{"formula": "ordered CdIn0.5Al1.5O4", "sg": "Cm, #8", "xc": "HSE06@PBE", "theoretical band gap Eg [eV]": 2.72}
{"formula": "AuBiCl4", "sg": "Cmmm, #65", "xc": "PBEsol+D3(BJ)", "theoretical band gap Eg [eV]": 0.79}
{"formula": "AgAuO", "sg": "Cmme, #67", "case": "at 2.5 GPa", "xc": "DFT (PBE)", "theoretical band gap Eg [eV]": 0.45}
{"formula": "SnBiInTe4", "case": "sheet", "xc": "DFT (PBE)", "theoretical band gap Eg [eV]": 0.32}
{"formula": "KLaSn2O6", "sg": "P4/mmm, #123", "xc": "DFT (PBEsol)", "theoretical band gap Eg [eV]": 1.48}
{"formula": "ordered Hf0.5Ti0.5S2", "sg": "P-3m1, #164", "case": "+2% biaxial strain in the (0001) plane", "xc": "GW (G0W0 from PBE)", "theoretical band gap Eg [eV]": 1.04}
{"formula": "silicon dioxide", "sg": "I-4, #82", "case": "+0.75% biaxial strain in the (110) plane", "experimental value": "unstrained SiO2 (phase not stated): band gap 8.6 eV", "xc": "HSE06@PBE", "theoretical band gap Eg [eV]": 7.38}
{"formula": "demicheleite-(Br) (BiSBr)", "sg": "Pnma", "experimental value": "optical gap 1.96 eV (optical absorption)", "xc": "PBE0@PBE", "theoretical band gap Eg [eV]": 3.21}
{"formula": "ordered AlTe0.5Se0.25S0.25", "sg": "P3m1, #156", "case": "at 2 GPa", "xc": "GW (G0W0 from PBEsol)", "theoretical band gap Eg [eV]": 1.35}
{"formula": "TaSi3C4", "sg": "Pm", "xc": "DFT (PBE)", "theoretical band gap Eg [eV]": 0.00}
{"formula": "InScO3", "sg": "R3c", "case": "on the lattice of InAlO3", "xc": "PBE0", "theoretical band gap Eg [eV]": 6.00}
{"formula": "niobium(IV) telluride", "sg": "R3m, #160", "case": "on the lattice of MoTe2", "experimental value": "unstrained NbTe2 (C2/m): band gap 0 eV (a metal, no gap)", "xc": "DFT-LDA", "theoretical band gap Eg [eV]": 0.00}
{"formula": "bismuth telluride chloride", "sg": "P63mc, #186", "case": "+4.5% biaxial strain in the (0001) plane, other dimensions held", "experimental value": "BiTeCl (P63mc): band gap 0.77 eV (an absorption edge that doping may raise slightly, at 5 K, by infrared transmission, on thin flakes)", "xc": "PBE+D3(BJ)", "theoretical band gap Eg [eV]": 1.02}
{"formula": "Sn2ZrPtS4Se4", "case": "nanosheet, +1.5% uniaxial strain in its plane, at right angles to a shortest lattice vector", "xc": "PBE0@PBE", "theoretical band gap Eg [eV]": 1.69}
{"formula": "Sr2Pd2Zn", "sg": "C2/c, #15", "xc": "DFT (PBEsol)", "theoretical band gap Eg [eV]": 0.00}
{"formula": "LaYAl2O6", "sg": "P4/mmm", "xc": "LAK", "theoretical band gap Eg [eV]": 3.83}
{"formula": "h-BN", "sg": "P63/mmc", "case": "at 1.5 GPa", "experimental value": "BN (P63/mmc) at ambient pressure: optical gap 5.96 eV (deep-UV photoluminescence)", "xc": "GW (G0W0 from PBEsol)", "theoretical band gap Eg [eV]": 4.86}
{"formula": "Co3NiSi8", "sg": "C2/m, #12", "case": "+3% biaxial strain in the (100) plane, other dimensions held", "xc": "DFT (PBE)", "theoretical band gap Eg [eV]": 0.00}
{"formula": "rutile germanium oxide", "case": "+1% biaxial strain in the (001) plane, other dimensions held", "experimental value": "unstrained GeO2 (rutile, P42/mnm): band gap 4.68 eV (10 K, optical absorption)", "xc": "GW (G0W0 from PBE)", "theoretical band gap Eg [eV]": 3.35}
{"formula": "tribarium tungstate", "sg": "R-3, #148", "xc": "r2SCAN meta-GGA", "theoretical band gap Eg [eV]": 3.42}
{"formula": "SrSnTi2O6", "sg": "P4/mmm, #123", "xc": "HSE06 hybrid DFT", "theoretical band gap Eg [eV]": 2.55}
{"formula": "InGaAlN3", "sg": "Cmc21, #36", "case": "+1.5% biaxial strain in the (010) plane", "xc": "PW91", "theoretical band gap Eg [eV]": 1.41}
{"formula": "GST-225", "sg": "Cm, #8", "experimental value": "Ge2Sb2Te5 (amorphous): optical gap 0.7 eV (optical absorption)", "xc": "r2SCAN meta-GGA", "remark": "doubtful: the gap is so narrow that the bands may be crossed or inverted", "theoretical band gap Eg [eV]": 0.13}
{"formula": "MgTiNi2Bi2", "sg": "R3m, #160", "case": "+2% biaxial strain in the (0001) plane, other dimensions held", "xc": "DFT-LDA", "remark": "doubtful: the gap is so narrow that the bands may be crossed or inverted", "theoretical band gap Eg [eV]": 0.11}
{"formula": "TiPtS2Se2", "sg": "P2/m, #10", "xc": "HSE06 hybrid DFT", "theoretical band gap Eg [eV]": 0.72}
{"formula": "In7P5As2", "sg": "R3m", "case": "-1.2% uniaxial strain along [0001]", "xc": "DFT (PBEsol)", "theoretical band gap Eg [eV]": 0.17}
{"formula": "BiSbSeTe2", "case": "sheet, +1.5% uniaxial strain along a shortest lattice vector", "xc": "HSE06@PBE", "theoretical band gap Eg [eV]": 1.11}
{"formula": "AgNaCl2", "sg": "R-3m, #166", "xc": "DFT (PBE)", "theoretical band gap Eg [eV]": 2.55}
{"formula": "Li2AgPb", "sg": "F-43m, #216", "xc": "WC", "theoretical band gap Eg [eV]": 0.00}
{"formula": "CdZn2S3", "sg": "P3m1, #156", "case": "+0.8% biaxial strain in the (0001) plane", "xc": "HSE06@PBE", "theoretical band gap Eg [eV]": 2.52}
{"formula": "BaZrO2Cl2", "sg": "P4mm", "case": "at 16 GPa", "xc": "HSE06@PBE", "theoretical band gap Eg [eV]": 4.17}
{"formula": "Ga2AlAs3", "sg": "P3m1, #156", "xc": "DFT-LDA", "theoretical band gap Eg [eV]": 0.65}